WNb4 in C2/m, on the lattice of WMo4 / DFT-PBEsol / electronic density of states near the Fermi level (within about 0.2 eV): 0.984 states/eV per atom
NaP3O4Br2 in Amm2 / DFT-PBEsol / calculated bandgap: 0.79 eV
hexagonal Al3GeMnSiY3 in P-6, hexagonal, opposite spins on successive (10-10) layers / DFT-PBEsol / magnetic moment: 0.00 Bohr magnetons per atom
trigonal GaIn5P6 in P3m1, trigonal, +1% (0001) biaxial strain / DFT-PBEsol / volume: 24.9 Å³ per atom
InGeP in P3m1 / DFT-PBEsol / calculated bandgap: 0.00 eV
trigonal Al6As5Sb in P3m1, trigonal / DFT-r2SCAN / hole conductivity effective mass (directional harmonic mean): 0.300 m₀ / Hill shear modulus: 42.27 GPa / Hill-averaged Young's modulus: 105.9 GPa / elastic stiffness coefficient c11: 134.9 GPa / elastic stiffness coefficient c12: 42.80 GPa
monoclinic C12H12S4 in P21/c, monoclinic, P = 6 GPa / optB88-vdW / m_e*: 4.48 m₀
monoclinic C10H4Cl4N2O2 in C2/c, monoclinic, P = 6 GPa / r2SCAN+D3(BJ) / cell length a: 16.86 Å / b-axis length: 3.670 Å / length of lattice vector c: 16.74 Å / D_calc: 2.311 g/cm3 / mean nearest-neighbour distance: 1.341 Å / shortest bond length from C to its first coordination sphere: 1.078 Å
tetragonal SZr in P4/nmm, tetragonal / GFN1-xTB (tight binding) / volume: 20.1 Å³ per atom; vs experimental value: volume = 19.88 Å³/atom (diffraction)
rhombohedral COSe in R3m, rhombohedral, +3% (10-10) biaxial strain / HSE06+D3 / calculated bandgap: 5.37 eV
orthorhombic CuV11 in Immm, orthorhombic / DFT-r2SCAN / calculated bandgap: 0.00 eV
Sn3GeTe4 in P2/c / DFT-PBEsol / E_form: -0.23 eV atom⁻¹